| Crystal | Space group | System | Method | Remark | Result | experiment |
|---|---|---|---|---|---|---|
| O1-NiO2 | P-3m1 | - | r²SCAN | doubtful | harmonic average of the effective mass of holes over crystal directions 3.354 m0 | - |
| MnP-type NiGe | - | - | HSE | - | calculated Eg 0.00 eV | - |
| Mg₂CoZn₃ | R3̄m, no. 166 | - | optPBE-vdW | doubtful: it includes the strain energy of another functional's geometry | formation enthalpy -0.14 eV atom⁻¹ | - |
| PbMgSnTe₃ | P3m1, no. 156 | - | LDA | doubtful: it includes the strain energy of another functional's geometry | formation enthalpy -0.47 eV atom⁻¹ | - |
| Sr₂Li₂BiSbTe₆ | P1̄, no. 2 | 2/2 superlattice | HSE | - | mean nearest-neighbour (NN) distance of antimony for a coordination number of 6 3.080 Å | - |
| LaZrScSi | C2/m | 2 + 2 superlattice | PET-MAD-S 1.6 (machine-learned potential) | - | G_Hill 24.17 GPa; polycrystalline Young's modulus (Hill) 63.87 GPa; Poisson's ratio (Hill) 0.321; longitudinal wave speed cL in a polycrystal 4.268 km s⁻¹; transverse acoustic velocity vT in polycrystalline form 2.191 km s⁻¹; Debye temperature (elastic) 249.9 K | - |
| LaRuAl₃ | Pm3̄m, no. 221 | - | r²SCAN | - | lattice parameter along the a axis 4.709 Å; density 5.102 g/cm³; average distance from each atom to its closest neighbor 2.550 Å; mean nearest-neighbour (NN) distance of ruthenium for a coordination number of 6 2.355 Å | - |
| YRh | P6₃/mmc, no. 194 | - | SevenNet-0 (machine-learned potential) | - | formation enthalpy -0.75 eV atom⁻¹ | YRh (Pm-3m): formation enthalpy -152 kJ/mol |